Computed values

SevenNet-l3i5 (machine-learned potential) gives In2Zn2CdO6 (R3m, no. 160) a volume of 14.0 Å³/atom.

r²SCAN predicts that Cd4As2S (P3m1, no. 156) has a density of states within about 0.2 eV of the Fermi level of 0.066 states/eV per atom.

HSEsol gives MoVS4 (P-6m2) a largest spin moment on one atom of 0.970 μB.

In experiments on Na2IrO3 (C2/m), the ordered moment is 0.22 μB (for Ir, zigzag order, neutron diffraction). r²SCAN predicts that alpha-sodium iridate has a density of states within about 0.4 eV of the Fermi level of 0.354 states/eV per atom, a spin polarisation near the Fermi level of -67.61 % and a largest spin moment on one atom of 0.611 μB.

PET-MAD-S 1.6 (machine-learned potential) predicts that TaHfC2 (P4/mmm, no. 123) (remark: without LO-TO splitting) has a highest zone-center phonon of 609 cm-1.

PBE predicts that SnZnPAs (I2_12_12_1, no. 24) (-2% equibiaxial strain in (001)) has a volume of 24.2 Å³/atom.

PBEsol predicts that Ta2O5 (Cmmm) (+3% uniaxial strain along [100]) (remark: without LO-TO splitting) has a highest zone-center phonon of 841 cm-1.

PET-OMat-S (machine-learned potential) predicts that AlCuMo3Nb3 (Pmm2, no. 25) has a shear modulus (Hill average) of 57.99 GPa, a Young's modulus (Hill average) of 156.6 GPa, a Poisson's ratio (Hill average) of 0.351, a longitudinal speed of sound in a polycrystal of 5.473 km/s, a transverse speed of sound in a polycrystal of 2.625 km/s and an elastic Debye temperature of 347.2 K.

PBE+U gives cubic barium lead oxide (remark: doubtful) a density of states within about 0.2 eV of the Fermi level of 0.157 states/eV per atom.

SevenNet-0 (machine-learned potential) gives Sr6CN2Te (P4/mmm, no. 123) a volume of 26.5 Å³/atom.

PET-OMat-S (machine-learned potential) gives a 2D sheet of MoWS2Se2 (remark: without LO-TO splitting) a highest zone-center phonon of 396 cm-1.

SevenNet-0 (machine-learned potential) predicts that Zr2PbBaO6 (Pmm2, no. 25) has a shear modulus (Hill average) of 62.41 GPa and a Young's modulus (Hill average) of 161.0 GPa.

PBEsol gives Cu4LiPAs2 (P4/mmm, no. 123) a volume of 19.1 Å³/atom.

LDA gives HfTiCrN3 (P3m1, no. 156) a magnetic moment of 0.33 μB/atom.

PBE predicts that Ni2PdTiSi4 (Pm, no. 6) (-3% equibiaxial strain in (001)) has a density of states within about 0.2 eV of the Fermi level of 0.529 states/eV per atom.

B3PW91 gives Al4Te2SeS (P3m1, no. 156) (-3% equibiaxial strain in (0001)) a calculated band gap of 1.53 eV.

rev-vdW-DF2 predicts that SnGe3Se3Te (Pm, no. 6) (shear strain of +5.4% between the [100] and [010] directions) has an energy relative to the unstrained cell of 9.604 meV/atom and a shear stress of 2.199 GPa.

optB88-vdW gives Zn2Cd3S3Se2 (Cm, no. 8) (uniaxial [001] strain of +2.25%, laterally clamped) a hole mass (harmonic mean over directions) of 0.243 m_e.

PBEsol gives Sn5Ge (F222, no. 22) (-3% biaxial strain parallel to (001), zero out-of-plane strain) a mean distance to the nearest neighbour of 2.879 Å, a shortest distance from Ge to its first shell of neighbours of 2.792 Å and a longest distance from Ge to its first shell of neighbours of 3.021 Å.

When MoS2 (P63/mmc) is measured, the highest zone-centre phonon is 470 cm⁻¹ (300 K, infrared reflectivity). optB88-vdW predicts that 3R-moly disulfide (R3m, no. 160) (remark: without LO-TO splitting) has a highest zone-center phonon of 450 cm-1.

PBEsol predicts that PbFe2TiO6 (R3) (remark: doubtful) has a hole mass (harmonic mean over directions) of 2.229 m_e.

PBE predicts that AgScSSe (Cc) has a calculated smallest direct gap of 1.944 eV.

Experimentally, Mo (Im-3m) has a volume of 15.58 Å³/atom (diffraction). MS2 predicts that Mo (molybdenum) (P6_3/mmc, no. 194) has a volume of 15.8 Å³/atom.

LDA gives AgIn2Bi2 (I4mm) (on the lattice of CuIn2Bi2) a density of states within about 0.2 eV of the Fermi level of 0.491 states/eV per atom.